Calculated properties

orthorhombic Y2AgSe (Cmcm), (110)-oriented surface, 7.8 Å film
functional: HSE06
computed bandgap energy: 0.00 eV

tetragonal ordered Cs0.75K0.25NaSe0.5Te0.5 (I4mm)
functional: HSE06
computed bandgap energy: 2.93 eV

monoclinic Sr2Sn3O8 (C2/m), (110)-oriented surface, 5.6 Å film
functional: r2SCAN+D3(BJ)-ATM
computed bandgap energy: 2.59 eV

TiTa6W5 (Immm), (001) surface, 6.8 Å film
functional: HISS
computed bandgap energy: 0.00 eV

tetragonal NbRhAu (I4mm), (110)-oriented surface, 9.5 Å film
functional: WC
computed bandgap energy: 0.00 eV

orthorhombic CaO3 (Aea2), (010)-oriented surface, 9.1 Å film
functional: HSE06
computed bandgap energy: 4.82 eV

hexagonal PbBrI (P-62m)
functional: HSE06
computed bandgap energy: 2.58 eV

tetragonal ordered In0.6Ga0.4Te0.6Se0.4 (I4/mmm), (100)-oriented surface, 8.3 Å film
functional: HSE06
computed bandgap energy: 0.00 eV

Hf4ZrAl (P-6)
functional: PBEsol
computed bandgap energy: 0.00 eV

MgCo3Al2, (110) thin film, about 8 Å thick, with Ga for the outermost Al
functional: PBEsol+DMFT
computed bandgap energy: 0.00 eV

NbSnS2Se2 (C2/m), sheet, 1 layer
functional: HSE06+D3(BJ)
computed bandgap energy: 0.00 eV

tetragonal CrIr2Rh (I-4m2), (100)-oriented surface, 5.6 Å film
functional: PBEsol
computed bandgap energy: 0.00 eV

Mo3Sb (Pm-3n)
functional: SG4
computed bandgap energy: 0.00 eV

LuOBr (R-3m), sheet, 2 layers
functional: r2SCAN+D4
computed bandgap energy: 4.26 eV

BaCu2In (R-3m), (11-20) surface, 9.0 Å film
functional: HISS+SOC
computed bandgap energy: 0.00 eV

TaRh, (001) thin film, about 11 Å thick ({0001} on the underlying hexagonal axes)
functional: LDA (VWN)
computed bandgap energy: 0.00 eV

cristobalite-type germania (P41212), (100)-oriented surface, 5.0 Å film
functional: HSE06
computed bandgap energy: 5.54 eV
experimental value: bulk GeO2 (rutile, P42/mnm): band gap = 4.6 eV (single crystal, spectroscopic ellipsometry)

Sr2CaRuO6 (Fm-3m)
functional: WC
remark: not the ground state
computed bandgap energy: 0.00 eV

tetragonal CaZnGa3 (I-4m2), (100)-oriented surface, 6.2 Å film
functional: HSE06
computed bandgap energy: 0.00 eV

rhombohedral V2RhC (R3m), (11-20)-oriented surface, 8.5 Å film
functional: BEEF-vdW
computed bandgap energy: 0.00 eV

Sr2Sn, (001) thin film, about 10 Å thick, with Ba for the outermost Sr
functional: HISS
computed bandgap energy: 0.45 eV

tetragonal Ti3TaCu2 (P4/mmm)
functional: HSEsol
computed bandgap energy: 0.00 eV

orthorhombic YPt4Ge (Pmma), (001)-oriented surface, 6.8 Å film
functional: HISS
computed bandgap energy: 0.00 eV

NaLa2TlSe3S (Pm)
functional: HSE06
computed bandgap energy: 2.24 eV